First-principles data

* Co1 Ni1 Pt2 (110) (Pmmm), 4.3 Å thick: BLYP electron work function 4.77 eV
* ordered InP$_{0.5}$As$_{0.5}$ (Pmn2$_{1}$), selenium atom occupying an arsenic lattice site, 1-in-8 replacement: PBEsol (remark: doubtful) energy of substitution -0.22 eV
* ordered Cd$_{0.25}$Zn$_{0.75}$S$_{0.5}$Se$_{0.5}$ (P3m1): PBE bulk modulus B 57 GPa
* C1 N4 Ti4 V1 (Immm): r2SCAN electronic density of states near the Fermi level (within about 0.2 eV) 0.444 states/eV per atom
* α-quartz SiO$_{2}$ (0001), 12.7 Å thick: PBEsol nearest-neighbor distance averaged over all atoms 1.611 Å, geometric slab thickness excluding atomic radii 11.85 Å, shortest interatomic distance d$_{min}$ 1.529 Å
* rock-salt BaO (Fm-3m), (001) surface, 14.0 Å film: PBEsol ionization potential (IP) 3.17 eV [experiment: BaO (Fm-3m): ionisation energy 5 eV (photoemission threshold)]
* Ca1 F4 Pb1 (P2$_{1}$/m), oxygen atom occupying a fluorine lattice site (site 1 of 4), doped with 12.5% oxygen: PBE net spin magnetisation per cell 0.987 μB, max. atomic spin moment m$_{s}$ 0.458 μB
* chalcopyrite CuInS2 (I-42d), (110) surface, 3.9 Å film: r2SCAN surface energy per unit area 0.44 J/m2
* Bi2 Se1 Te2 (R$\bar{3}$m), 2D sheet, 3 layers thick: PBE+D3(BJ) calculated smallest valence-to-conduction band gap at the same k-point 0.367 eV [experiment: bulk Bi2 Se1 Te2 (kawazulite, rhombohedral tetradymite-type, R-3m): band gap 0.28 eV (295 K, infrared transmission)]
* NbPtSSe3 (P3m1): LDA electronic density of states near the Fermi level (within about 0.4 eV) 0.426 states/eV per atom
* ordered Ge$_{0.75}$Si$_{0.25}$ (11$\bar{2}$0) (P3m1), H-capped slab of thickness 11.9 Å: PW91 conduction band minimum below the vacuum level 3.54 eV
* 2H-TaS$_{2}$ (P6$_{3}$/mmc): PBE+D3(BJ) volume per atom 18.5 Å³/atom [experiment: volume 19.18 Å³/atom (diffraction)]
* Bi1 Sb1 Se3 (010) (Cc), 14.9 Å thick: rSCAN ionization potential (IP) 5.02 eV
* NaCuAs (P63/mmc), (11-20) surface, 6.1 Å film: PBE electron work function 4.24 eV
* Bi1 I4 Li1 (110) (Imma), 6.3 Å thick: PBEsol ionization potential (IP) 5.90 eV
* Co1 Fe1 (10$\bar{1}$0) (R$\bar{3}$m), 5.7 Å thick: MACE-MPA-0 (machine-learned potential) surface energy per unit area 2.33 J/m2
* monoclinic NaOH (010), 8.4 Å thick: PBEsol ionization potential (IP) 4.23 eV
* Al3 As1 N1 P1 (P3m1), germanium atom occupying an arsenic lattice site (site 2 of 2), 1-in-8 replacement: PBE (remark: doubtful: the moment doesn't fit the electron count, so bands are partly filled on this k-mesh) net spin magnetisation per cell 0.556 μB, max. atomic spin moment m$_{s}$ 0.136 μB
* ordered In$_{0.5}$Ga$_{0.25}$Al$_{0.25}$Sb (P1), neutral antimony vacancy (next to 1 Al, 2 Ga and 1 In), 32-atom cell, chemical potentials of the pure elements: r2SCAN+D3(BJ)-ATM (remark: doubtful: it includes the strain energy of another functional's geometry) formation energy 3.21 eV
* tetragonal rutile SnO$_{2}$ (100), 9.5 Å thick: PBEsol ionization potential (IP) 8.08 eV [experiment: SnO2 (P42/mnm): ionisation energy 8.6 eV]
* Mo1 Ni3 (100) (Pmmn), 4.2 Å thick: PW91 electronic density of states near the Fermi level (within about 0.2 eV) 0.900 states/eV per atom
* 4H-SnS2 (P63mc), sheet, 4 layers: LDA (remark: doubtful) conduction band minimum below the vacuum level 5.69 eV [experiment: SnS2 (P-3m1): electron affinity 4.16 eV (single crystal, 300 K, slight surface contamination, possible band bending, XPS and IPES)]
* Al1 Ga1 O3 (11$\bar{2}$0) (R3c), 9.8 Å thick: PBE (remark: doubtful: it includes the strain energy of another functional's geometry) surface energy per unit area 1.59 J/m2
* Sb2Te3 (Immm), (010) surface, 12.5 Å film: PBEsol (remark: doubtful) electronic density of states near the Fermi level (within about 0.2 eV) 0.569 states/eV per atom
* Se1 Te1 W1 (R3m), 2D sheet, 1 ML: PBE+D3(BJ) calculated energy band gap 1.44 eV
* Sb4Se5S, sheet: PBE ionization potential (IP) 5.22 eV
* wurtzite AlP (P63mc), (10-10) surface, 16.7 Å film: HSE06@PBE conduction band minimum below the vacuum level 3.59 eV
* Hf1 O3 Zn1 (R3c): PBEsol calculated smallest valence-to-conduction band gap at the same k-point 3.536 eV
* ordered NbWS$_{2.5}$Se$_{1.5}$ (P3m1), arsenic atom occupying a sulfur lattice site (site 1 of 5), 1-in-15 replacement: PBE+D3(BJ) electronic density of states near the Fermi level (within about 0.4 eV) 0.393 states/eV per atom
* GeSc2Se2S2 (Imm2): LDA (remark: doubtful: it includes the strain energy of another functional's geometry) GeSc$_{2}$Se$_{4}$–GeSc$_{2}$S$_{4}$ mixing energy (I$\bar{4}$m2 endmembers as reference) 14.34 meV per atom
* ordered In$_{0.25}$Ga$_{0.75}$Sb$_{0.25}$P$_{0.75}$ (R3m): PET-OMat-S (machine-learned potential) volume per atom 24.4 Å³/atom
* Na2Cd3Se4 (P-43m): PBEsol calculated energy band gap 0.91 eV